Simulation summary

[r2SCAN+rVV10] hydrogen chloride phase III: lattice energy (E_latt) = 29.1 kJ mol⁻¹
[r2SCAN+U+rVV10] BeWCl₅ (No. 12): magnetization M = 0.00 Bohr magnetons per atom
[r2SCAN+rVV10] PdTiF₈ (No. 5): V/N = 12.1 A^3/atom
[r2SCAN meta-GGA] GdTa₅Os₄ (No. 83): crystal density = 17.76 g cm⁻³, atomization energy per atom = 7.91 eV/atom, N(E_F) = 0.27 per eV per atom
[HSE06 hybrid DFT] defect chalcopyrite zinc indium telluride: calculated band-gap energy = 1.73 eV; vs experiment: band gap 1.4 eV (roughly, a direct gap, at an unstated temperature, by optical absorption)
[the learned potential PET-OMATPES, at its own relaxed structure and not DFT's] CaMnIrO₆ (No. 43): volume after relaxation with a machine learning potential = 12.34 A^3/atom, ML-potential energy of formation for structures optimised with the same potential = -1.724 eV/atom, ΔE_MLIP vs. competing phases (all phases MLIP-relaxed) = 40 meV per atom
[r2SCAN meta-GGA] GeN₂H₂ (No. 43): rigidity modulus = 26 GPa, Young's modulus = 62 GPa
[r2SCAN+rVV10] PaCI (No. 59): calculated band-gap energy = 1.50 eV
[r2SCAN+U] Li₂V₂O₅(SO₄) (No. 147), no spin: V/N = 15.4 A^3/atom
[r2SCAN+U] TlNbF₆ (No. 225), no spin: V/N = 26.1 A^3/atom
[r2SCAN meta-GGA] YBeO₂F (No. 63): enthalpy of formation = -3.52 eV/atom
[HSE06 hybrid DFT] Tl3AlF6 (I4/mmm): calculated band-gap energy = 3.92 eV